Calculated properties

DFT-r2SCAN gives Cu3In2Sb (space group Amm2) a volume of 18.8 Å³/atom.

DFT-r2SCAN predicts that Mg2RuH6 (space group Fm-3m) (pressure: 12 GPa) has a volume of 7.1 Å³/atom.

DFT-PBEsol predicts that Ta3Ti4 (space group I4/mmm) has a volume of 16.9 Å³/atom.

PET-MAD-S 1.6 (machine-learned potential) predicts that α-hafnium has a volume of 22.5 Å³/atom. Experimentally, it has a volume of 22.38 Å³/atom (diffraction).

DFT-r2SCAN predicts that MgTaPd2 (space group Cmmm) (remark: doubtful) has a volume of 15.9 Å³/atom.

r2SCAN+rVV10 gives C42H24N16O2 (space group P-1) (remark: doubtful: the cell isn't fully relaxed) a volume of 10.3 Å³/atom. Experimentally, it has a volume of 10.69 Å³/atom (200 K, diffraction).

DFT-HSE06 gives HfTi3C3Si (space group R3m) ([0001] axis strained uniaxially by +1%) a volume of 12.2 Å³/atom.

MS2 gives rhombohedral perovskite lanthanum cobaltite (-0.5% (0001) biaxial strain) a volume of 10.9 Å³/atom. As measured, unstrained LaCoO3 (Pm-3m) has a volume of 11.15 Å³/atom (diffraction).

DFT-r2SCAN gives Li4CrFe3O8 (space group P2/m) a volume of 9.0 Å³/atom.

PET-MAD-S 1.6 (machine-learned potential) gives ZrNbW4Cr2N4 (space group I4mm) (-2.4% uniaxial strain along [001]) a volume of 11.6 Å³/atom.

DFT-r2SCAN gives Ca2GeAs2 (space group Cmc21) a volume of 24.4 Å³/atom.

DFT-PBEsol gives TiTa3C4 (space group C2/m) a volume of 10.7 Å³/atom.

PET-OMat-S+D3(BJ) (machine-learned potential) predicts that C4H8N2O2Se (space group P-1) (at 3 GPa) has a volume of 8.3 Å³/atom.

DFT-r2SCAN gives Pt2Co3In3 (space group P-62m) a volume of 16.9 Å³/atom.

SevenNet-l3i5 (machine-learned potential) gives corundum-type Mg4Ta2O9 (-2% (11-20) biaxial strain) a volume of 10.8 Å³/atom. Measurements on unstrained Mg4Ta2O9 (P-3c1) find a volume of 10.82 Å³/atom (diffraction).

DFT-PBEsol gives PdSi2 (space group I4/mmm) a volume of 14.7 Å³/atom.

PET-OMat-S+D3(BJ) (machine-learned potential) gives NaAuTeSe2 (space group C2/c) a volume of 25.8 Å³/atom.

SG4 predicts that Zr15Ru (space group Pm-3m) has a volume of 21.6 Å³/atom.

rev-vdW-DF2 gives MgScAl6 (space group P4/mmm) (+0.5% (001) biaxial strain) a volume of 17.5 Å³/atom.

HSE06+D3 predicts that OCl2 (space group I41/amd) (pressure: 1 GPa) has a volume of 22.2 Å³/atom.

CHGNet 0.3.0 (machine-learned potential) gives Sn6S5 (space group C2/m) (remark: doubtful: it relaxed to a cell whose proportions differ from the given one's by over 8%) a volume of 26.0 Å³/atom.

DFT-r2SCAN gives SrBiFeNbO6 (space group R3) a volume of 13.2 Å³/atom.

SevenNet-l3i5 (machine-learned potential) gives iron telluride (space group I4/m) a volume of 20.8 Å³/atom. Measurements on FeTe (P63/mmc) find a volume of 17.67 Å³/atom (diffraction).

DFT-PBEsol gives TiWCo5IrAl4 (space group Pmmm) a volume of 12.5 Å³/atom.